formula  symmetry  case  experiment  theory  volume [Å3/atom]
K<sub>2</sub>Se<sub>3</sub>Ti  Cmc2<sub>1</sub>, #36  -  -  DFT (PBE)  31
CrInCdS$_{4}$  #74  -  -  r2SCAN meta-GGA  21
RhSc$_{3}$C$_{4}$  #71  -  RhSc3C4 (C2/m): volume 11.55 Å³/atom (diffraction)  r2SCAN meta-GGA  12
CaRu3B2  P6/mmm  -  -  r2SCAN meta-GGA  13
ZnNiCr$_{8}$  #99  ISPIN = 1  -  DFT (PBE)  12
Si$_{4}$HBr  #10  -  -  r2SCAN+D4  22
SrB$_{3}$PO$_{8}$  #143  ISPIN = 1  -  r2SCAN meta-GGA  11
MgOHF  #62  -  volume 9.10 Å³/atom (diffraction)  r2SCAN meta-GGA  9
Ga$_{2}$Zn$_{2}$Nd  #139  -  -  r2SCAN meta-GGA  19
MnLiF$_{3}$  #161  -  -  r2SCAN meta-GGA  11
V$_{2}$LiF$_{6}$  #149  -  -  r2SCAN+U  11
SiH$_{3}$Br  #14  -  -  r2SCAN+rVV10  17
RhFeSr$_{2}$O$_{6}$  #87  -  -  r2SCAN meta-GGA  12
ScFe4Si2  Pnnm  -  -  r2SCAN meta-GGA  13
CsBa2LuPa2O9  P-3m1  -  -  r2SCAN meta-GGA  17
RuCr  #63  -  -  r2SCAN meta-GGA  14